According to sX-LDA, Li2ZnCdIn2Se6 in P1 has a calculated band gap of 1.95 eV.
According to DFT (r2SCAN), Re4S4Te3Se in R3m (+1% biaxial strain in the (0001) plane) has an energy relative to the unstrained cell of 2.308 meV/atom and a mean in-plane stress, positive in tension of 1.723 GPa.
According to DFT (LDA), TiGe in P63/mmc has an energy of formation of -0.58 eV/atom.
According to DFT-PBEsol, wolframite-type indium vanadate (-1.5% biaxial strain in the (001) plane) has an energy relative to the unstrained cell of 4.340 meV/atom and a mean in-plane stress, positive in tension of -4.314 GPa.
According to DFT-PBEsol, Mg4Zn2Te3S3 in P1 has a transverse speed of sound in a polycrystal of 2.156 km/s and an elastic Debye temperature of 243.8 K.
At the DFT (r2SCAN) level, NaBTiO4 in I-4 (remark: doubtful) shows a mean electron mass of 4.49 m_e.
At the PBEsol+SOC level, TaCo2Ga in Fm-3m (-1.2% biaxial strain in the (001) plane) shows a net moment of 0.47 μB/atom.
According to r2SCAN+D3(BJ), GaSnSe3 in P-31m (+0.75% biaxial strain in the (0001) plane) has an energy relative to the unstrained cell of 1.291 meV/atom and a mean in-plane stress, positive in tension of 1.028 GPa.
At the GFN1-xTB (tight binding) level, Ag4ICl3 in Pm-3m shows a transverse speed of sound in a polycrystal of 1.403 km/s and an elastic Debye temperature of 164.7 K.
At the DFT (r2SCAN) level, Cs2CaI3Cl in Immm shows a mean electronic relative permittivity of 2.881 and a long-wavelength refractive index (mean over directions) of 1.697.
At the HISS+SOC level, HfPdAgAl in F-43m (at 5 GPa) shows a calculated band gap of 0.00 eV.
According to hybrid DFT (HSE06), HgZn2Te3 in P3m1 has a calculated smallest direct gap of 1.067 eV.
According to DFT (LDA), Sn2S2SeTe in P3m1 (remark: doubtful: it includes the strain energy of another functional's geometry) has an energy of formation of -0.30 eV/atom.
At the MS1 level, Ta3NbAsN3 in Cm (remark: doubtful: it includes the strain energy of another functional's geometry) shows an energy of formation of -0.67 eV/atom.
According to PET-OMAD-S (machine-learned potential), YAgSeS in Cm has a transverse speed of sound in a polycrystal of 1.916 km/s and an elastic Debye temperature of 222.5 K.
According to r2SCAN-L, In3Sn2PbSb3 in R3 has a volume of 30.3 Å³/atom.
At the SOGGA level, Ni4ZnSb in C2/m shows a volume of 12.1 Å³/atom.
At the PET-OMAD-S (machine-learned potential) level, Na3TeF in Pm-3m (+1.2% uniaxial strain along [111]) shows an energy relative to the unstrained cell of 0.433 meV/atom and a uniaxial stress, positive in tension of 0.567 GPa.
At the DFT-PBEsol level, Nb4TiN5 in Amm2 shows an elastic Debye temperature of 781.7 K.
According to DFT (r2SCAN), trilayer nickelate La438 has an energy of formation of -2.71 eV/atom.
At the DFT (r2SCAN) level, Ga3NPSb in P3m1 shows a calculated band gap of 0.00 eV.
At the DFT-PBEsol level, Na2SrO2 in P-3m1 shows a calculated band gap of 2.72 eV.
At the r2SCAN+rVV10 level, WMo2Se2Te4 in P-6m2 shows a lattice constant a of 3.451 Å, a lattice constant c of 21.52 Å, a density of 7.810 g/cm³ and a mean distance to the nearest neighbour of 2.658 Å.
According to vdW-DF3-opt2, niobium arsenide in I41md (+2% biaxial strain in the (110) plane) has a volume of 18.0 Å³/atom. Experimentally, unstrained NbAs (I41md) has a volume of 17.39 Å³/atom (diffraction).